Benchmark for TlIn3S5 (C2/m)

Volume: calculated: r²SCAN+rVV10 23.7 Å³/atom; DFT-r2SCAN 24.32 Å³/atom; DFT-HSE06 24.54 Å³/atom; DFT-PBE 25.21 Å³/atom | expt.: 23.56 Å³/atom (diffraction)